| compound | space group | method | remark | mean atomic volume [Å3/atom] | lab value |
|---|---|---|---|---|---|
| ordered Sc0.6Al0.4N | R-3m | PET-MAD-S 1.6 (machine-learned potential) | - | 10.1 | - |
| alpha-quartz silicon dioxide | P3221 | r²SCAN | - | 12.6 | volume 12.62 Å³/atom (diffraction) |
| Ge1 Hf2 O8 Si1 | Immm | GGA-PBE | - | 10.9 | - |
| Al3 As5 Ga2 In1 P1 | Cm | GGA-PBEsol | - | 23.1 | - |
| O8 Sn3 Zr1 | I-42m | MACE-MPA-0 (machine-learned potential) | - | 11.9 | - |
| Mg1 Y2 | R32 | GGA-PBEsol | - | 28.2 | - |
| GST124 | R3m | DFT-LDA | - | 29.9 | - |
| Bi2 P2 Te3 | C2/m | AM05 | - | 27.9 | - |
| Al2PAs | Cm | GGA-PBEsol | - | 21.6 | - |
| HgZn3Te2Se2 | Cm | GGA-PBEsol | - | 26.6 | - |
| La1 Mg2 O6 Ta1 | R-3 | GGA-PBEsol | - | 12.8 | - |
| Cr1 O3 V1 | R3c | GGA-PBEsol | not the ground state | 9.8 | - |
| B33 ZrNi | Cmcm | PET-OMat-S (machine-learned potential) | - | 16.7 | volume 16.65 Å³/atom (diffraction) |
| trirutile zinc antimonate | - | GGA-PBEsol | - | 11.4 | volume 11.19 Å³/atom (diffraction) |
| C1 Ge3 Si4 | P-43m | PET-MAD-S 1.6 (machine-learned potential) | - | 18.0 | - |
| ordered Hf0.25Zr0.75O2 | P1 | SevenNet-0 (machine-learned potential) | - | 12.1 | - |
| Al1 Mg1 Sc2 | Fm-3m | SevenNet-l3i5 (machine-learned potential) | - | 21.0 | - |
| Ba2 O6 Sn1 Ti1 | Fm-3m | PET-OMAD-S+D3(BJ) (machine-learned potential) | - | 13.0 | - |
| Hg1 Mn1 O3 | Pm-3m | r²SCAN | - | 10.6 | - |
| C2 Si1 W1 | Pmn21 | GGA-PBEsol | - | 11.5 | - |
| SnGe2O6 | C2 | GGA-PBE | - | 15.6 | - |
| Li1 Sb1 Te2 | R-3m | PET-OMAD-S (machine-learned potential) | - | 27.3 | - |
| Ir1 O4 Pt1 | P-421m | MACE-MPA-0 (machine-learned potential) | - | 11.2 | - |
| Bi4 Br3 Cl1 S4 | Pm | PBE+D3(BJ) | - | 26.4 | - |